First-principles data

Formula & Space group & Case & Theory & Remark & Calculated Eg [eV] & lab value \\
\hline
orthorhombic CoMnAs2 & Pmn21 & at 16 GPa & LAK & doubtful & 0.00 & - \\
rhombohedral In2CS & R3m & - & r2SCAN+rVV10 & - & 0.00 & - \\
monoclinic Sn2Ge2SSe3 & Pm & -1.5% biaxial strain in the (001) plane & rVV10 & - & 0.61 & - \\
cubic YCu2Er & Fm-3m & - & PBEsol & - & 0.00 & - \\
monoclinic Cd3S2Se & C2/m & -2.4% biaxial strain in the (001) plane & r2SCAN & - & 0.44 & - \\
NaCaIn3P4 & P-43m & - & HSEsol & - & 1.07 & - \\
orthorhombic CdZn3SeTe3 & Pmm2 & - & WC & - & 0.87 & - \\
In2Ga2P3Sb & Amm2 & -2.4% uniaxial strain along [100] & PBE & - & 0.00 & - \\
tetragonal InGaN2 & P-4m2 & +3% uniaxial strain along [001] & GW (G0W0 from PBE) & - & 0.78 & In0.5Ga0.5N (alloy, wurtzite, P63mc): band gap = 1.75 eV (film, 295 K, optical absorption) \\
tetragonal Sc2GaN3 & I4/mmm & on the lattice of Sc2InN3 & WC & - & 0.56 & - \\
monoclinic NaAgCuF4 & Pc & - & MS2 & - & 1.63 & - \\
orthorhombic SSeI4 & Cmmm & at 0.5 GPa & PBE0@PBE & - & 2.00 & - \\
orthorhombic GeSi3O8 & Immm & - & HSE06@PBE & - & 5.89 & - \\
3R-MoSSe & R3m & - & GW (G0W0 from PBE) & - & 0.97 & MoSSe (P3m1): optical gap = 1.78 eV (film, 1 layer, 0 K, photoluminescence of the neutral exciton) \\
SnSi2C3 & P3m1 & - & vdW-DF-C09 & - & 1.15 & - \\
monoclinic WSeS & Cm & -2% biaxial strain in the (001) plane & HSE06@PBE & - & 1.42 & WSeS (P3m1): optical gap = 1.9 eV (film, 1 layer, 0 K, photoluminescence) \\
CdSn3O4 & - & two-dimensional structure, -2% uniaxial strain in its plane, at right angles to a shortest lattice vector & LDA & - & 1.83 & - \\
4H-SrMnO3 & P63/mmc & -4.5% biaxial strain in the (0001) plane, other dimensions held & PBE & not the ground state & 0.29 & SrMnO3 (4H hexagonal perovskite, P63/mmc): band gap = 2.5 eV (film, UV-Vis transmission) \\
HfMg & P-6m2 & - & LDA & - & 0.00 & - \\
rhombohedral Sc2AlGaO6 & R3 & on the lattice of V2AlGaO6 & r2SCAN & - & 5.22 & - \\
tetragonal TaCuAl2 & I4/mmm & - & TPSS & - & 0.00 & - \\
fluorite-type NiSi2 & - & +2% biaxial strain in the (110) plane & PBEsol & - & 0.00 & - \\
orthorhombic PdNiZn2 & Pmmm & - & optB86b-vdW & - & 0.00 & - \\
B3 AlAs & - & +2% biaxial strain in the (111) plane, other dimensions held & WC & - & 1.26 & unstrained AlAs (F-43m): band gap = 2.16 eV (298 K) \\